DFT-LDA run on Fe3CoPtNi (P4mm) finished: E_form = 0.06 eV atom⁻¹
GGA-PBE run on AsNbS4 (P-6m2) (remark: doubtful: it includes the strain energy of another functional's geometry) finished: E_form = -0.36 eV atom⁻¹
PBE+D3(BJ) run on ordered Mg0.25Cd0.25Zn0.5O (P1) (remark: doubtful: it includes the strain energy of another functional's geometry) finished: E_form = -1.59 eV atom⁻¹
GGA-PBE run on Pt7NiGe4Si4 (Pm) finished: E_form = -0.54 eV atom⁻¹
MACE-MPA-0 (machine-learned potential) run on cubic BaZrO3 (Pm-3m), started as P4mm finished: E_form = -3.38 eV atom⁻¹; vs observed: formation enthalpy = -1780 kJ/mol, or -3.689 eV/atom (298 K, Barin's thermochemical tables)
PET-MAD-S 1.6 (machine-learned potential) run on ordered Ta0.4Nb0.6P (R-3m) finished: E_form = -0.60 eV atom⁻¹
GGA-PBE run on Pd3In (Pm-3m) (remark: doubtful: it includes the strain energy of another functional's geometry) finished: E_form = -0.39 eV atom⁻¹; vs observed: Pd3In (I4/mmm): formation enthalpy = -212.6 kJ/mol (powder, 320 K, liquid-tin solution calorimetry)
LAK run on Sn2CSi (P-4m2) finished: E_form = 0.70 eV atom⁻¹
PET-OMAD-S (machine-learned potential) run on PdCu5Sn6 (P-3m1) finished: E_form = -0.15 eV atom⁻¹
GGA-PBE run on CrTi6C4Al (P-6m2) finished: E_form = -0.66 eV atom⁻¹
GGA-PBEsol run on AlGaO3 (R32) (remark: doubtful: it includes the strain energy of another functional's geometry) finished: E_form = -2.48 eV atom⁻¹
DFT-LDA run on Sc3YIn2Ga3N9 (P31m) (remark: doubtful: it includes the strain energy of another functional's geometry) finished: E_form = -1.12 eV atom⁻¹
PET-MAD-S 1.6 (machine-learned potential) run on PbHfCSn (P3m1) (remark: doubtful: it includes the strain energy of another functional's geometry) finished: E_form = 0.08 eV atom⁻¹
SCAN run on Ta4VC5 (C2/m) (remark: doubtful: it includes the strain energy of another functional's geometry) finished: E_form = -0.60 eV atom⁻¹
GGA-PBE run on PtAuSn2 (P-3m1) finished: E_form = -0.36 eV atom⁻¹
GGA-PBEsol run on La2ScAlS6 (P4/mmm) finished: E_form = -1.63 eV atom⁻¹
r2SCAN+D4 run on GaAl2BN4 (P-6m2) (remark: doubtful: it includes the strain energy of another functional's geometry) finished: E_form = -0.55 eV atom⁻¹
SevenNet-0 (machine-learned potential) run on HfGeO4 (Cmmm) finished: E_form = -2.56 eV atom⁻¹
GGA-PBE run on Tl4AgScH8 (Cmmm) finished: E_form = 0.34 eV atom⁻¹
GGA-PBEsol run on ordered Na0.5Li0.5TaSe3 (R32) finished: E_form = -0.70 eV atom⁻¹
PBE+U run on EuPt6Ga2Al4 (Immm) finished: E_form = -0.81 eV atom⁻¹
GGA-PBE run on NiCuIn (P3m1) finished: E_form = 0.06 eV atom⁻¹
SCAN run on indium mononitride finished: E_form = -0.08 eV atom⁻¹; vs observed: formation enthalpy = -4.2 kcal/mol (298 K)
optB86b-vdW run on Cr2CoPb (Fm-3m) finished: E_form = 0.70 eV atom⁻¹